* RhNiCu4 (No. 123): HSE06 electronic DOS in a window of about ±0.4 eV centered on the Fermi energy 0.518 states/eV per atom
* LaRhGeO (P4/nmm), (100) surface, 8.2 Å film: WC (remark: doubtful) electronic DOS in a window of about ±0.2 eV centered on the Fermi energy 0.360 states/eV per atom
* In3GaAl2As5P (No. 8): PET-OMAD-S (machine-learned potential) G_VRH 30.18 GPa, E_VRH 77.73 GPa, highest Γ-point phonon frequency of the simulation cell 412.1 cm-1, ΔE_mix vs. Cm In3GaAl2As6 and Cm In3GaAl2P6 0.018 meV per atom, Poisson's ratio (Voigt–Reuss–Hill average) 0.288, Vickers hardness (empirical model) 4.557 GPa
* L12 CrPt3, Ag_Cr defect, 1 of 8 replaced: r²SCAN+rVV10 (remark: doubtful) ΔE_sub 1.29 eV
* Sr2Cu2HfSe5 (No. 12), Co_Cu defect, x_Co = 16.7%: GW (G0W0 from r²SCAN) calculated width of the largest electronic gap close to E_F 0.307 eV, calculated occupied-unoccupied gap 0.307 eV
* AgAlTe2 (Pmn21), (100) surface, 8.8 Å film: HSE06 calculated energy band gap 2.21 eV; vs lab value: bulk AgAlTe2 (I-42d): band gap 2.35 eV
* CuNbO3(010) surface (No. 2), film 13.5 angstroms in thickness: HISS calculated energy band gap 2.79 eV; vs lab value: bulk CuNbO3 (C2/m): band gap 2.0 eV (approximate value)
* Ba2ZnO3 (No. 15), Co_Zn defect, 1 of 4 replaced: WC (remark: doubtful: it includes the strain energy of another functional's geometry) ΔE_sub 1.79 eV
* Ga2Al3N5 (C2/m), neutral O interstitial, 40-atom cell: r2SCAN largest host-atom relaxation distance 0.653 Å
* Sr2OsO6 (P-3), neutral O vacancy, 27-atom cell: r2SCAN total spin moment per cell 2 μB, largest local magnetic moment (spin contribution) 0.582 μB
* RuPt14Pd (P4/mmm), neutral Pd-on-Pt antisite (site 5 of 5), 32-atom cell, from the pure elements: GAM (remark: doubtful: it includes the strain energy of another functional's geometry) formation energy E_f 0.02 eV
* W3Au (Fm-3m): r2SCAN electronic DOS in a window of about ±0.4 eV centered on the Fermi energy 0.966 states/eV per atom
* HfGeO4(100) surface (No. 125), film 12.7 angstroms in thickness: SevenNet-0 (machine-learned potential) E_surf 0.90 J m⁻²
* Ca2PdH4 (No. 139): r2SCAN formation enthalpy -0.64 eV atom⁻¹
* Ta3Al (No. 63): v2-sregTM electronic DOS in a window of about ±0.2 eV centered on the Fermi energy 0.478 states/eV per atom
* Hf3Rh4In (R-3m): r²SCAN+SOC electronic DOS in a window of about ±0.4 eV centered on the Fermi energy 0.650 states/eV per atom
* Tl5InS4 (C2/m): LDA effective mass of electrons 0.35 mₑ
* HfSnO4 (No. 65), O_i^{0} defect, cell size N_atoms = 48: HSE06 calculated width of the largest electronic gap close to E_F 4.316 eV, calculated occupied-unoccupied gap 4.316 eV
* V3W (No. 225), Vac_V^{0} defect (next to 8 V), cell size N_atoms = 32: r²SCAN+SOC electronic DOS in a window of about ±0.4 eV centered on the Fermi energy 1.306 states/eV per atom
* CaLu2O4 (No. 227), Ca_Lu^{0} defect, cell size N_atoms = 28: LDA total spin moment per cell 0.946 μB, largest local magnetic moment (spin contribution) 0.067 μB
* La2Zr2O5Te2 (No. 139), La_Zr^{0} defect, 33-atom simulation cell, with respect to the elemental phases: HSE06 (remark: doubtful: it includes the strain energy of another functional's geometry) formation energy E_f 0.81 eV
* Pt4Pd4Bi (I4/mmm), (100) surface, 8.5 Å film: HSE06 WF 4.84 eV
* A-site-ordered perovskite CaPd3V4O12, Ga_V defect, 1 of 8 replaced: r2SCAN electronic DOS in a window of about ±0.4 eV centered on the Fermi energy 0.407 states/eV per atom, spin polarization near the Fermi level 68.43 %, total spin moment per cell 6 μB, largest local magnetic moment (spin contribution) 0.898 μB
* WRuNi2 (No. 123), Ni_Ru^{0} defect, cell size N_atoms = 32: r2SCAN electronic DOS in a window of about ±0.4 eV centered on the Fermi energy 0.788 states/eV per atom